Within PET-OMat-S (machine-learned potential), orthorhombic SnGe5C2 (space group Pmm2, orthorhombic) is found to have a bulk modulus of 83 GPa.
tetragonal AuVTi2 (space group P4/mmm, tetragonal) was studied in PET-OMat-S (machine-learned potential), where its bulk modulus equals 134 GPa.
orthorhombic SnCdPb2Se4 (space group Cmmm, orthorhombic) was studied in PET-MAD-S 1.6 (machine-learned potential), where its bulk modulus equals 51 GPa.
Within PET-OMat-S (machine-learned potential), orthorhombic niobium monophosphide (NbP) (space group Pnma, orthorhombic) is found to have a bulk modulus of 183 GPa. As measured, NbP (I41md) has a bulk modulus of 207 GPa (synchrotron XRD in a diamond anvil cell).
Within PET-OMAD-S (machine-learned potential), tetragonal Zn4Na2KCsP4 (space group I4mm, tetragonal) is found to have a bulk modulus of 26 GPa.
Within DFT (PBEsol), RuNi3 (space group Pm-3m) is found to have a bulk modulus of 259 GPa.
Within DFT (r2SCAN), monoclinic MnAu5Ag4 (space group P2/m, monoclinic) (remark: not the ground state) is found to have a bulk modulus of 123 GPa.
UMo4C4 (space group I4/m) was studied in DFT (r2SCAN), where its bulk modulus equals 231 GPa.